First-principles data

Within PBE, Ti4C3N [R-3m] (-1% biaxial strain in the (0001) plane) is found to have a mean atomic volume of 9.9 Å3/atom.
Within PBEsol, MgPbSSe [R3m] is found to have a mean atomic volume of 22.9 Å3/atom.
ordered Al1.5Ga0.5Se3 [R3] was studied in PBEsol, where its mean atomic volume equals 20.6 Å3/atom.
M'-YTaO4 [P2/c] was studied in MACE-MPA-0+D3(BJ) (machine-learned potential), where its mean atomic volume equals 12.4 Å3/atom. In the lab, YTaO4 (P2/c) shows a volume of 12.22 Å³/atom (diffraction).
Within PET-OMAD-S (machine-learned potential), WTeO6 [P4mm] is found to have a mean atomic volume of 14.3 Å3/atom.
HfNbTe4 [P2/m] was studied in rev-vdW-DF2, where its mean atomic volume equals 27.8 Å3/atom.
CdMnSeTe [Cm] (-1.5% biaxial strain in the (001) plane) was studied in PBEsol, where its mean atomic volume equals 28.7 Å3/atom.
Ge2Sb2Se5 [Cm] (-0.8% biaxial strain in the (010) plane) was studied in r2SCAN, where its mean atomic volume equals 26.2 Å3/atom.
Within SevenNet-0 (machine-learned potential), Li4Co3OF8 [Cm] (+2% biaxial strain in the (100) plane) is found to have a mean atomic volume of 10.2 Å3/atom.
Within SevenNet-0 (machine-learned potential), PdNi3Ge4 [Pm] (-2.25% uniaxial strain along [001]) is found to have a mean atomic volume of 14.3 Å3/atom.
Within WC, zinc-blende AlP [F-43m] is found to have a mean atomic volume of 20.5 Å3/atom.
WGeSi [Amm2] was studied in r2SCAN, where its mean atomic volume equals 14.2 Å3/atom.
stannite Cu2CdSnTe4 (-1.2% biaxial strain in the (001) plane) was studied in PET-OMAD-S (machine-learned potential), where its mean atomic volume equals 29.3 Å3/atom.
Within PBEsol, cristobalite-type boron phosphate [I-4] is found to have a mean atomic volume of 10.7 Å3/atom. Experiment gives BPO4 (I-4) a volume of 10.38 Å³/atom (diffraction).
B3 aluminum arsenide (-3% biaxial strain in the (001) plane) was studied in LDA, where its mean atomic volume equals 21.9 Å3/atom. In experiments on unstrained AlAs (F-43m), the volume is 22.67 Å³/atom (diffraction).
Within MACE-MPA-0 (machine-learned potential), LaYSc2O6 [Fm-3m] is found to have a mean atomic volume of 13.2 Å3/atom.
ordered Ta0.5Nb0.5C [R-3m] was studied in PBEsol, where its mean atomic volume equals 10.9 Å3/atom.
Within PBEsol, Ag3VO4 (silver orthovanadate) [C2/c] is found to have a mean atomic volume of 14.0 Å3/atom. In the lab, it shows a volume of 14.55 Å³/atom (153 K, diffraction).
W5Mo2N7 [P-6m2] was studied in LAK, where its mean atomic volume equals 10.4 Å3/atom.
WRuO4 [P-6m2] was studied in PBE+D3(BJ), where its mean atomic volume equals 11.6 Å3/atom.
ordered In0.6Ga0.2Al0.2N [Cm] was studied in MACE-MPA-0 (machine-learned potential), where its mean atomic volume equals 12.2 Å3/atom.
Within PBEsol, Mn2PCl [P3m1] (spins alternating (0001) planes) is found to have a mean atomic volume of 14.3 Å3/atom.
Ba6In2NF [Fm-3m] (-1.2% uniaxial strain along [001]) was studied in PBEsol, where its mean atomic volume equals 33.1 Å3/atom.
Within MACE-MPA-0 (machine-learned potential), ordered CuAl0.5Ga0.5O2 [P-3m1] (at 3 GPa) is found to have a mean atomic volume of 10.6 Å3/atom.
TaNb2N3 [I4/mmm] was studied in PET-MAD-S 1.6 (machine-learned potential), where its mean atomic volume equals 10.9 Å3/atom.
Ti2TaVSi4 [Pmm2] (+1.5% biaxial strain in the (001) plane) was studied in SevenNet-0 (machine-learned potential) (remark: doubtful: it relaxed to a cell whose proportions differ from the given one's by over 8%), where its mean atomic volume equals 15.3 Å3/atom.
CoCu [Cmmm] (at 10 GPa) was studied in MEAM (force field) (remark: doubtful: it relaxed to a cell whose proportions differ from the given one's by over 8%), where its mean atomic volume equals 11.2 Å3/atom.
Within Stillinger-Weber (force field), HgZnS2 [P3m1] (-0.8% biaxial strain in the (0001) plane) is found to have a mean atomic volume of 22.1 Å3/atom.
CrSi2 [P6422] was studied in PBE, where its mean atomic volume equals 12.0 Å3/atom. Experimentally, CrSi2 (P6422) has a volume of 12.02 Å³/atom (diffraction).
B3V3N8 [P-6] (-4.5% uniaxial strain along [1-100]) was studied in PBEsol, where its mean atomic volume equals 9.4 Å3/atom.
ordered In0.375Ga0.625As [Pm] was studied in GFN1-xTB (tight binding), where its mean atomic volume equals 24.4 Å3/atom.
Within PBEsol, BaSiO3 [Amm2] (+2% biaxial strain in the (001) plane) is found to have a mean atomic volume of 13.5 Å3/atom.